Calculated properties

formula	space group	case	theory	V/N [Å^3/atom]	experimental value
rutile GeO2	No. 136	+1% biaxial strain in the (001) plane	PET-OMAD-S (machine-learned potential)	9.5	unstrained GeO2 (P42/mnm): volume 9.23 Å³/atom (diffraction)
K2S	No. 225	-	DFT (PBE)	34.8	volume 33.65 Å³/atom (diffraction)
NbRu2Al	Fm-3m	-	DFT (r2SCAN)	14.7	volume 14.43 Å³/atom (diffraction)
LaGe2	No. 139	-	DFT (PBEsol)	25.6	-
cubic Li3Sb	-	+0.5% uniaxial strain along [111]	DFT (LDA)	16.4	unstrained Li3Sb (Fm-3m): volume 17.75 Å³/atom (diffraction)
full-Heusler SnPd2Y	-	-	DFT (LDA)	18.2	volume 18.81 Å³/atom (diffraction)
InN	-	+1.2% uniaxial strain along [11-20]	PET-MAD-S 1.6 (machine-learned potential)	15.6	unstrained InN (P63mc): volume 15.39 Å³/atom (diffraction)
Nb	-	-	PET-OMat-S (machine-learned potential)	18.3	volume 17.98 Å³/atom (diffraction)
BAl2AsSb2	No. 119	-	PET-OMAD-S+D3(BJ) (machine-learned potential)	22.4	-
L21 AlNi2Sc	-	-	DFT (PBEsol)	13.4	-
B1 PbSe	-	at 2 GPa	PET-OMAD-S (machine-learned potential)	27.4	PbSe (Fm-3m) at ambient pressure: volume 28.71 Å³/atom (diffraction)
calcite-type CdCO3	-	-	DFT (PBEsol)	11.5	volume 11.39 Å³/atom (diffraction)